Calculated properties

crystal  space group  experimental value  theory  volume per atom [Å^3/atom]
W2AlB2  Pmmn  -  r2SCAN  11
CoNi2Se  P4/nmm  -  r2SCAN  15
CdIn35Bi35O  Pm  -  r²SCAN+rVV10  30
ThTaMoO6  Pc  -  r²SCAN+U+rVV10  14
NaLa(O2)2  Pc  -  r2SCAN  13
Mg3B2N4  P2/c  -  HSE06  15
VO2  C2/m  VO2 (P21/c): volume = 9.84 Å³/atom (diffraction)  r2SCAN  12
Li19Ga8C48  P3m1  -  r²SCAN+rVV10  10
TaBO4  I41/amd  volume = 8.82 Å³/atom (diffraction)  r2SCAN  9
WONF  Pnma  -  r²SCAN+rVV10  13
Ta4TlTe2  I4/mmm  -  r2SCAN  24
Ac2Zr2O7  Fd-3m  -  HSE06  15
NiAuPb3  P21/m  -  r2SCAN  24
CsMo3As3  P63/m  -  r2SCAN  27
half-Heusler TaIrGe  -  -  BEEF-vdW  18
VMnFeSi  F-43m  -  r²SCANh  11